Computed values

As measured, SnCuNi2 (Fm-3m) at ambient pressure has a volume of 13.05 Å³/atom (diffraction). At the MACE-MPA-0 (machine-learned potential) level, SnCuNi<sub>2</sub> (#216) (at 3 GPa) shows a mean atomic volume of 13 Å3/atom.
At the r2SCAN level, ReMo<sub>2</sub>TiS<sub>8</sub> (#187) shows a near-Fermi-level density of states (DOS, window half-width ≈ 0.4 eV) of 0.277 states/eV per atom.
At the LAK level, LiCoAs (P4/nmm) shows a calculated bandgap energy of 0.0 eV.
At the PET-OMat-S (machine-learned potential) level, Nb2CoFeS2 (Pm) shows a Voigt–Reuss–Hill shear modulus of 34.79 GPa and an E<sub>VRH</sub> of 96.18 GPa.
At the HSE06 level, Al<sub>3</sub>YB<sub>2</sub>N<sub>6</sub> (#156) shows a calculated E<sub>g</sub> (direct) of 3.586 eV.
Experiment gives MgTe (P63mc) a volume of 32.42 Å³/atom (diffraction). At the LDA level, NaCl-type magnesium telluride (started as rocksalt) shows a mean atomic volume of 25 Å3/atom.
When TiAu (P4/nmm) is measured, a = 3.335, c = 6.028 Å. According to PBEsol, B11 TiAu (P4/nmm) has a calculated density of 12.39 g/cm^3, an average nearest-neighbor distance of 2.701 angstrom, a lattice parameter along the a axis of 3.304 angstrom, a c-axis length of 6.010 angstrom and a ⟨d<sub>NN</sub>⟩ (Au site, 9-fold coordination) of 2.808 angstrom.
At the PBEsol level, ordered Li<sub>3</sub>Cd<sub>0.5</sub>Zn<sub>0.5</sub> (#166) (-1.2% biaxial strain in the (0001) plane) shows a mean atomic volume of 16 Å3/atom.